DFT-r2SCAN run on MgZn2-type Os2Pu (remark: doubtful) finished: cell volume per atom = 18.0 Å3/atom; vs experiment: Os2Pu (Fd-3m): volume 17.79 Å³/atom (diffraction)